Simulation summary

formula, symmetry, system, method, remark, result, experimental value
Fe2PtPd, Cmmm, -, DFT (r2SCAN), -, net spin moment 1.7 μB/atom, -
Hg3Zn5Se8, Pm, +1% biaxial strain in the (001) plane, DFT (LDA), -, E(ε) − E(0) 1.624 meV per atom; average in-plane stress (tensile positive) 1.076 GPa, -
Li₂BiAsO₆, P4/m, -, DFT (PBEsol), -, atomic volume 11 Å^3/atom, -
AuCu₂AsTe₄, P4̄2m, -, PET-MAD-S 1.6 (machine-learned potential), -, lowest zone-center optical phonon frequency (negative if imaginary) 38.73 cm^-1, -
Ruddlesden-Popper barium orthostannate, I4/mmm, -, DFT (PBEsol), -, a 4.153 Å; c lattice constant 13.16 Å; ρ 6.691 g/cm^3; mean nearest-neighbour (NN) spacing 2.220 Å; shortest Sn–neighbor distance in the first coordination shell 2.072 Å; longest Sn bond length in the first coordination shell 2.077 Å, "a = 4.13, c = 13.27 Å (diffraction); Ba2SnO4 (I4/mmm): density 6.4 g/cm³ (nanostructure, experimental, nanocrystalline powder, hydrostatic in toluene)"
Pt₄FeAl₃, P3m1, -, MACE-MPA-0 (machine-learned potential), -, lowest zone-center optical phonon frequency (negative if imaginary) 36.10 cm^-1, -
YAlGa₂N₄, I4̄, -0.8% strain applied along the [001] axis, optB88-vdW, -, harmonic average of the effective mass of holes over crystal directions 1.730 m₀, -
WSe₂ (tungsten diselenide), R3m, in the WS₂ lattice, HSEsol, -, calculated band gap 1.1 eV, unstrained WSe2 (2H): band gap 1.2 eV (bulk)
Pb₂TiVSe₆, Pmm2, -, DFT (r2SCAN), -, net spin moment 0.1 μB/atom, -
Ru2CoNiSi8, R-3m, -, DFT (PBE), -, atomic volume 14 Å^3/atom, -
NbVN₂, P6̄, "(0001) biaxial strain, ε = -1.5%", DFT (r2SCAN), -, atomic volume 9 Å^3/atom, -
WMoC₂, Pmm2, -, DFT (r2SCAN), -, atomic volume 10 Å^3/atom, -
Mo₃C₂Si, P6₃/mmc, -, DFT (LDA), -, atomic volume 12 Å^3/atom, -
CuAuSn₈, C222, -, DFT (PBE), doubtful: it includes the strain energy of another functional's geometry, formation energy 0.0 eV per atom, -
Ge₅Si₃, P3m1, "uniaxial [112̄0] strain of +1%, laterally clamped", DFT (PBE), -, calculated band gap 0.2 eV, -
CsO, Immm, -, DFT (r2SCAN), without LO-TO splitting, highest optical phonon frequency at Γ 825 cm^-1, "highest zone-centre phonon 742.5 cm⁻¹ (powder, Raman)"
Ta₂NbP₃, Amm2, -, SevenNet-0 (machine-learned potential), -, Hill shear modulus 79.83 GPa; polycrystalline Young's modulus (Hill) 208.1 GPa; Poisson's ratio (Voigt–Reuss–Hill average) 0.303; longitudinal sound speed in the polycrystalline material 5.467 km/s; aggregate shear-wave velocity V_S 2.905 km/s; Debye temperature Θ_D from the average sound velocity 383.3 K, -
fluorite-type PtIn₂, -, under an applied pressure of 1 GPa, DFT (PBEsol), -, a 6.355 Å; ρ 10.99 g/cm^3; mean nearest-neighbour (NN) spacing 2.752 Å; shortest In–neighbor distance in the first coordination shell 2.752 Å; longest In bond length in the first coordination shell 2.752 Å; dilatation ΔV/V -0.871 %, "PtIn2 (cubic, Fm-3m) at ambient pressure: a = 6.366 Å; PtIn2 (damiaoite, Fm-3m) at ambient pressure: density 10.94 g/cm³"
InGa₃As₃Bi, Amm2, under an applied pressure of 3 GPa, DFT (PBEsol), -, a 4.120 Å; unit cell dimension b 8.275 Å; c lattice constant 11.71 Å; ρ 6.305 g/cm^3; mean nearest-neighbour (NN) spacing 2.467 Å; shortest Ga–neighbor distance in the first coordination shell 2.417 Å, -
Zn2SSe, P-4m2, +1% biaxial strain in the (001) plane, DFT (PBEsol), -, harmonic average of the effective mass of holes over crystal directions 0.266 m₀, -
Fe₂CuNi₅, Pmmm, "(001) biaxial strain, ε = +1%", RPBE, -, net spin moment 1.1 μB/atom, -
CuAlNCl, R3m, -, PBE+D3(BJ), -, atomic volume 16 Å^3/atom, -
ZrTiS4, R-3m, -, DFT (PBEsol), -, calculated band gap 0.0 eV, -
cuprite dicopper oxide, -, -, DFT (PBEsol), -, calculated smallest direct gap 0.550 eV, band gap 2.1 eV (cuprite)
IrCuGa6, P-6m2, at 4 GPa, vdW-DF, -, electronic DOS in a window of about ±0.2 eV centered on the Fermi energy 0.382 states/eV per atom, -
TiCrSb, P6̄2m, -, DFT (PBE), -, electronic DOS in a window of about ±0.2 eV centered on the Fermi energy 0.884 states/eV per atom; spin polarisation near the Fermi level -7.29 %; largest local magnetic moment (spin contribution) 2.216 Bohr magnetons, -
In₅AlN₆, P3m1, -, PBE+D3(BJ), doubtful: it includes the strain energy of another functional's geometry, formation energy -0.2 eV per atom, -
B2 CoGa, Pm3̄m, "(001) biaxial strain, ε = -3%", DFT (PBEsol), "doubtful: differences from other cells or methods may come from unequal k-meshes, smearings or other settings", lowest zone-center optical phonon frequency (negative if imaginary) 242.0 cm^-1, -
Cu3PS4, Pm, +0.8% biaxial strain in the (001) plane, DFT (PBEsol), -, atomic volume 17 Å^3/atom, unstrained Cu3PS4 (Pmn21): volume 17.52 Å³/atom (diffraction)
Pb₂Se₂VO₈Cl, P2₁, -, DFT (r2SCAN), -, a 8.389 Å; unit cell dimension b 5.298 Å; c lattice constant 10.73 Å; ρ 5.907 g/cm^3; mean nearest-neighbour (NN) spacing 1.905 Å; conventional unit cell angle β 112.0 deg, "a = 8.333, b = 5.317, c = 10.71 Å (single crystal, 293 K, single-crystal X-ray diffraction, on the paper's own axes); Pb2Se2VO8Cl (monoclinic): density 5.926 g/cm³ (calculated from X-ray cell)"
ZrVSe₂Te₂, Pm, under +4.5% shear between [010] and [001], DFT (LDA), -, net spin moment 0.2 μB/atom, -
La₂ScTaO₇, Cmmm, -, DFT (r2SCAN), -, effective mass of electrons 1.79 m₀, -